Simulation summary

We ran DFT (PBE) on GdLaO3 (P3m1) (biaxially strained by +2% in the (0001) plane) and found that its unit-cell parameter a is 3.923 Å, its lattice constant c is 5.932 Å, its calculated density is 7.229 g/cm3, its mean NN distance is 2.367 Å, its minimum first-shell coordination distance d_min of La is 2.388 Å and its largest La–ligand distance in the first coordination shell is 2.647 Å.
We ran DFT (PBEsol) on beta-O3Sb2 and found that its unit-cell parameter a is 4.930 Å, its b-axis lattice constant is 12.35 Å, its lattice constant c is 5.408 Å, its calculated density is 5.883 g/cm3, its mean NN distance is 2.021 Å and its minimum first-shell coordination distance d_min of Sb is 2.011 Å. Experimentally, it has a = 4.891, b = 12.43, c = 5.406 Å (beta, orthorhombic valentinite, 20 K, powder neutron diffraction, on the paper's own axes) and a density of 5.76 g/cm³ (valentinite, 298 K).